Simulation summary

Ni4Rh5H3 (space group Immm, orthorhombic) was studied in r2SCAN meta-GGA, where its atomic volume equals 10.0 Å^3/atom.
As measured, ZnGeN2 (Pna21) has a volume of 11.40 Å³/atom (diffraction). Within r2SCAN meta-GGA, ZnGeN2 (space group I-42d, tetragonal) is found to have an atomic volume of 11.3 Å^3/atom.
Within r²SCAN+rVV10, Sr3Hg3Bi4 (space group I-43d) is found to have an atomic volume of 31.0 Å^3/atom.
Within r2SCAN meta-GGA, Li3Ti4O9 (space group Cm, monoclinic) is found to have an atomic volume of 9.9 Å^3/atom.
K3Fe4S6 (space group Fmm2) was studied in r2SCAN meta-GGA, where its atomic volume equals 22.7 Å^3/atom.
WTc2O6 (space group P4_2/mnm, tetragonal) was studied in r2SCAN meta-GGA, where its atomic volume equals 10.9 Å^3/atom.
Experiment gives FeCo (Pm-3m) a volume of 11.66 Å³/atom (diffraction). Within r2SCAN meta-GGA, CsCl-type FeCo is found to have an atomic volume of 11.4 Å^3/atom.
Within r²SCAN+U, MnPd3O4 (space group Pm-3n) is found to have an atomic volume of 11.7 Å^3/atom.